## Ta10VMo (I4/mmm)
LDA results
remark: doubtful: it includes the strain energy of another functional's geometry
E_mix (ref. Ta5V and Ta5Mo, both P4/mmm): 0.399 meV atom⁻¹

## orthorhombic IST (Immm, orthorhombic), keeping the Sc3SbTe2 lattice
r²SCAN results
min. optical phonon freq. at Γ (imag. as negative): 49.88 cm-1

## monoclinic lanthanum tantalate (P2/c, monoclinic)
r²SCAN results
min. optical phonon freq. at Γ (imag. as negative): 101.7 cm-1
average κL at 300 K: 6.111 W m⁻¹ K⁻¹
mean κ_lat of the monoisotopic crystal at T = 300 K: 6.113 W m⁻¹ K⁻¹

## monoclinic Rb2PbCd2Te4 (C2/m, monoclinic)
PBEsol results
K0: 21 GPa

## orthorhombic GaAl2N3 (Imm2, orthorhombic), +1.5% axial strain along [001] at fixed cross-section
HSE06 results
calculated smallest direct gap: 4.452 eV
expt.: GaAl2N3 (alloy, P63mc): band gap 4.87 eV (film, optical transmittance and reflectance)

## monoclinic CuAg2C3N3S3 (Cm, monoclinic), +3.6% (001) biaxial strain, out-of-plane dimension fixed
r²SCAN results
mean NN distance: 1.528 Å
shortest S–X distance (X in the first shell): 1.662 Å
longest center-to-vertex distance in the S coordination polyhedron: 1.665 Å

## trigonal KYS2 (P-3m1, trigonal), keeping the KBiS2 lattice
HSE06+BSE results
median optical transition energy: 5.827 eV

## rhombohedral La2SeF2Cl2 (R-3m, rhombohedral)
LDA results
calculated E_gap: 2.48 eV

## hexagonal MnIn (P6/mmm, hexagonal), +1% [11-20] uniaxial strain
LDA results
calculated E_gap: 0.00 eV

## tetragonal MgTa2Zr (P4mm, tetragonal)
WC results
enthalpy of formation: 0.18 eV per atom

## monoclinic Sr2Ca2I3Br5 (Cm, monoclinic)
HLE17 results
harmonic average of the effective mass of holes over crystal directions: 1.342 m_0

## Ti2WIn (P4/mmm)
r²SCAN results
phonon-limited in-plane resistivity ρab at 300 K: 32.09 μΩ-cm
phonon-limited resistivity along the c axis at 300 K: 35.86 μΩ-cm
e-ph coupling constant: 0.447
average distance an electron travels between collisions at 300 K: 5.459 nm

## Zn4STe3 (Pmm2)
SevenNet-0 (machine-learned potential) results
enthalpy of formation: -0.53 eV per atom

## K2TlTaSe4 (I-42m)
r2SCAN+D3(BJ)+SOC results
V/N: 30.9 A^3/atom

## orthorhombic chromium diarsenide (Pnnm, orthorhombic)
PBEsol results
remark: not the ground state
magnetic moment: 0.67 Bohr magnetons per atom

## orthorhombic Al3NPAs (Imm2, orthorhombic)
r²SCAN results
longest center-to-vertex distance in the As coordination polyhedron: 2.385 Å

## rhombohedral BaCaAsBr (R-3m, rhombohedral)
PET-OMat-S (machine-learned potential) results
V/N: 36.6 A^3/atom

## hexagonal Ca2NI (P63/mmc, hexagonal), pressurized to 0.5 GPa
HSE06 results
calculated smallest direct gap: 3.509 eV

## ScBiSe2Cl2 (Cm)
LDA results
harmonic average of the effective mass of holes over crystal directions: 2.685 m_0

## rhombohedral nickel carbodiimide (R-3m, rhombohedral), -1.5% biaxial strain parallel to (0001)
r²SCAN results
magnetic moment: 0.00 Bohr magnetons per atom

## cubic Mg2AuAg (Fm-3m, cubic)
PET-OMAD-S (machine-learned potential) results
V/N: 17.4 A^3/atom

## Ta2VCN2 (Cm), on the lattice of Ta2NbCN2
PBEsol+DMFT results
long-time d-shell moment in the paramagnet (maximum over sites): 0.267 μ_B
largest instantaneous d-shell magnetic moment: 1.724 μ_B
effective mass enhancement: 1.171

## hexagonal Cr2CSn (P63/mmc, hexagonal)
PBEsol results
N(E) within ~0.2 eV of EF: 0.780 states/eV per atom
spin polarization near EF: 14.33 %
polycrystalline shear modulus in the Voigt-Reuss-Hill approximation: 67.03 GPa
E_Hill: 177.4 GPa
single-crystal elastic constant C11: 250.3 GPa
single-crystal elastic constant C12: 139.8 GPa

## rhombohedral Ge3Sn (R3m, rhombohedral)
LDA results
V/N: 24.6 A^3/atom